As measured, Nb3Si (Pm-3n) at ambient pressure has a band gap of 0 eV (a metal, no gap). At the rSCAN level, Cr3Si-type Nb$_3$Si (under an applied pressure of 4 GPa) shows a computed bandgap of 0.0 eV.
At the PBE level, AlTa in P3m1 (constrained to the AlW lattice) shows an average DOS within approximately ±0.2 eV of the Fermi level of 0.712 states/eV per atom.
At the PBE level, ordered Ni$_2$Si$_{0.25}$Ge$_{0.75}$ in P$\bar{6}$m2 (under an applied pressure of 12 GPa) shows an average DOS within approximately ±0.4 eV of the Fermi level of 0.523 states/eV per atom.
According to PBE+U, LuEu$_2$Rh$_2$Si$_3$ in Cmcm has a net spin moment of 1.8 μ_B/atom.
At the PET-OMat-S (machine-learned potential) level, MgCd$_2$ZnSe$_4$ in Pm shows a total-energy difference E − E(ordered Amm2) of 5.387 meV per atom.
At the PBE level, rubidium hexafluoroarsenate (RbAsF$_6$) in R$\bar{3}$ shows a low-frequency dielectric constant of 5.
According to PBEsol, ordered Ga$_{0.5}$Al$_{0.5}$ in Cmmm (remark: doubtful: the k-mesh, or the interpolation on it, may be too coarse) has an average DOS within approximately ±0.2 eV of the Fermi level of 0.410 states/eV per atom and a Fermi velocity averaged over the Fermi surface of 14.61 10⁵ m/s.
At the r²SCAN level, ordered Si$_{0.5}$Ge$_{0.5}$ in P3m1 shows a unit-cell parameter a of 3.905 Å, a length of lattice vector c of 12.90 Å, a ρ of 3.925 g/cm^3 and a ⟨d$_{NN}$⟩ of 2.388 Å.
At the PET-OMat-S (machine-learned potential) level, GeSc$_2$Te$_4$ in I$\bar{4}$m2 shows a softest optical mode frequency at q = 0 (negative if unstable) of -50.16 cm^-1.
At the PBE level, selenium (Se) in Pm$\bar{3}$m shows an average DOS within approximately ±0.2 eV of the Fermi level of 0.510 states/eV per atom and a Fermi velocity averaged over the Fermi surface of 15.69 10⁵ m/s.
According to PBE, ordered In$_{0.6}$Al$_{0.4}$As in Cm (biaxially strained by +1.5% in the (100) plane) has a strain energy per atom of 4.033 meV per atom and a mean in-plane normal stress in the tension-positive convention of 1.581 GPa.
According to PBEsol, Sc$_2$ZnSi in P4/mmm (under an applied pressure of 3 GPa) has a volume change of -3.137 %.
At the HSE06 level, YScH$_6$O$_6$ in P$\bar{6}$ shows a computed bandgap of 6.0 eV.
At the LDA level, SrCaTa$_2$O$_6$ in Imm2 (biaxially strained by -2.4% in the (001) plane) shows an average DOS within approximately ±0.2 eV of the Fermi level of 0.272 states/eV per atom.
In the lab, unstrained Cs2AgSbBr6 (double perovskite, Fm-3m) shows a band gap of 1.64 eV (indirect). According to HSE06@PBE, Cs2AgSbBr6 double perovskite in Fm-3m (-1% biaxial strain in the (001) plane) has a computed bandgap of 1.5 eV.
At the PBE level, La$_2$FeTiO$_6$ in P4/mmm shows a unit-cell parameter a of 5.594 Å, a length of lattice vector c of 3.912 Å, a ρ of 6.478 g/cm^3, a ⟨d$_{NN}$⟩ of 2.111 Å, a shortest center-to-vertex distance in the Fe coordination polyhedron of 1.956 Å and a first-shell Fe bond distance (max.) of 2.019 Å.
According to r²SCAN+rVV10, ordered PtS$_{0.5}$Se$_{1.5}$ in P3m1 (remark: doubtful) has an average DOS within approximately ±0.2 eV of the Fermi level of 0.137 states/eV per atom.
Experimentally, BaZnOS (Cmcm) has a band gap of 3.9 eV (powder, diffuse reflectance). At the PBE0@PBE level, barium zinc oxysulfide (BaZnOS) in Cmcm shows a computed bandgap of 4.2 eV.
Experimentally, MoSSe (Janus 1H monolayer, P3m1) has an optical gap of 1.75 eV (monolayer, 77 K, photoluminescence). According to HSE06@PBE, MoSSe in P$\bar{6}$m2 (biaxially strained by -2.4% in the (0001) plane) has a computed bandgap of 1.3 eV.
At the MACE-MPA-0 (machine-learned potential) level, TaWN$_2$ in P$\bar{3}$m1 shows a V/N of 10 Å3/atom.
When unstrained SiC (3C, F-43m) is measured, the smallest direct gap is 6.0 eV (298 K). According to GW (G0W0 from LDA), wurtzite silicon carbide (biaxially strained by -0.5% in the (0001) plane) has a computed E$_g$ (direct) of 5.037 eV.
At the PW91 level, a sheet of HfZrO4 (+2% uniaxial strain in its plane, at right angles to a shortest lattice vector) shows a CBM depth below vacuum of 3.7 eV.
According to PBEsol, an isolated sheet of AlCoP$_2$S$_6$ has an ionisation energy of 4.9 eV.
According to LDA, GaAlO$_3$ in R32 (R32 ordered phase, 75% dissimilar pairs) (remark: doubtful: it includes the strain energy of another functional's geometry) has a total-energy difference E − E(ordered R$\bar{3}$) of 8.983 meV per atom.
Experimentally, unstrained BaTiO3 (P4mm) has a smallest direct gap of 3.05 eV (298 K, optical absorption). According to GW (G0W0 from LDA), rhombohedral BTO (biaxially strained by +2.4% in the (0001) plane, cell otherwise fixed) has a computed E$_g$ (direct) of 5.000 eV.
According to r²SCAN, CoPdSbAs in Pmm2 (biaxially strained by -2.4% in the (001) plane) has a unit-cell parameter a of 3.681 Å, a cell length b of 5.237 Å, a length of lattice vector c of 6.916 Å, a ρ of 9.020 g/cm^3, a ⟨d$_{NN}$⟩ of 2.471 Å and a shortest center-to-vertex distance in the Pd coordination polyhedron of 2.571 Å.
According to AM05, ZrGeSi2O8 in C2/m (at 8 GPa) has a computed bandgap of 3.0 eV.
At the WC level, Ge3Si5 in Amm2 (+2% biaxial strain in the (100) plane) shows a V/N of 22 Å3/atom.
At the LDA level, CrTiHfN$_3$ in Imm2 shows a net spin moment of 0.3 μ_B/atom.
At the LAK level, Ti$_2$CO in R$\bar{3}$m shows an average DOS within approximately ±0.2 eV of the Fermi level of 0.396 states/eV per atom.
According to PET-OMat-S (machine-learned potential), LiLaBi$_2$ in P4/nmm ([110] axis strained uniaxially by +1.5%) has a V/N of 29 Å3/atom.
According to r²SCAN, Pb$_2$HgSTe$_2$ in P3m1 has a V/N of 39 Å3/atom.